- CuAlCr4S8 (space group F-43m), +1.5% biaxial strain in the (001) plane: CHGNet 0.3.0 (machine-learned potential) average volume per atom 17.8 Å³/atom
- rhombohedral CdGaOs2Zn4 (space group R-3m, #166), at 8 GPa: PBE calculated band gap E_g 0.00 eV
- tetragonal CCr2N2Zr (space group I4mm, #107), (001) plane strained biaxially by -2.4%: PBEsol magnetization M 0.54 μ_B/atom
- VReTe4, sheet: PBE ionization potential (IP) 4.80 eV
- cubic FeInO3 (space group Pm-3m, #221): r2SCAN magnetization M 0.70 μ_B/atom
- tetragonal STeZn2 (space group P-4m2, #115), (110) plane strained biaxially by -0.75%: PBE lowest zone-centre optic mode frequency (negative when imaginary) 65.78 cm^-1
- S4SnTa, two-dimensional structure, biaxial strain ε_∥ = +2%: PBEsol near-Fermi-level density of states (DOS, window half-width ≈ 0.2 eV) 0.420 states/eV per atom, elastic strain energy 7.580 meV atom⁻¹, avg. in-plane σ_2D (tension > 0) 1.510 N/m
- orthorhombic Ba2LiMn3O6 (space group Fmmm, #69): r2SCAN magnetization M 0.83 μ_B/atom
- theta-Al2O3 (space group C2/m): PET-MAD-S 1.6 (machine-learned potential) average volume per atom 9.4 Å³/atom; vs measured: volume 9.37 Å³/atom (diffraction)
- cubic perovskite NbO3Sr, (001) plane strained biaxially by -2.4%: PBEsol average in-plane normal stress (+ tensile, − compressive) -11.09 GPa
- Sc2InAlO6 (space group P-6m2): r2SCAN calculated band gap E_g 3.02 eV
- B2 AuCd (space group Pm-3m), +2.4% biaxial strain in the (001) plane: revPBE average volume per atom 20.0 Å³/atom; vs measured: unstrained AuCd (Pm-3m): volume 18.30 Å³/atom (diffraction)
- triclinic CdHgS4Zn2 (space group P1, #1), ordered, space group P1, 54% unlike pairs: PET-OMat-S (machine-learned potential) configurational energy relative to the ordered Cm structure containing 46% unlike pairs -19.90 meV atom⁻¹
- 2H-SnS2 (space group P-3m1): r2SCAN+rVV10 energy relative to the P63mc phase -0.36 meV atom⁻¹
- L10 FePt, (001) plane strained biaxially by +1.5%: optB88-vdW lowest zone-centre optic mode frequency (negative when imaginary) 163.9 cm^-1
- stannite-type Cu2S4SnZn: PBE (remark: doubtful: it includes the strain energy of another functional's geometry) energy relative to the I-4 phase 2.77 meV atom⁻¹
- tetragonal O3SrTi (space group P4mm, #99): PBE lowest zone-centre optic mode frequency (negative when imaginary) -65.47 cm^-1
- trigonal SSeZr (space group P3m1, #156): PBEsol calculated band gap E_g 0.35 eV; vs measured: SSeZr (alloy, P-3m1): band gap 1.32 eV (optical absorption)
- β-N4Si3 (space group P6_3/m, #176): PBEsol calculated band gap E_g 4.17 eV; vs measured: N4Si3 (amorphous): band gap 5.0 eV (stoichiometric)
- BiSbSeTe2 (space group Imm2): PBEsol near-Fermi-level density of states (DOS, window half-width ≈ 0.2 eV) 0.649 states/eV per atom
- monoclinic Cd4SSe2Te (space group Pm, #6), (001)-plane biaxial strain: +2%, cell clamped out of plane: PBEsol calculated smallest direct gap 0.190 eV
- orthorhombic AsB4P2Sb (space group Pmm2, #25), uniaxial [001] strain of +1%: LDA elastic strain energy 1.032 meV atom⁻¹, axial stress under uniaxial loading (tensile positive) 2.648 GPa
- tetragonal AlBP2 (space group P-4m2, #115): PBEsol heat of formation -0.25 eV/atom
- HfZrO4 (space group P21/m), +0.8% biaxial strain in the (001) plane: PBEsol distance from Zr to its farthest first-shell neighbor 2.080 angstrom, ε_zz (z normal to the (001) plane) -0.620 %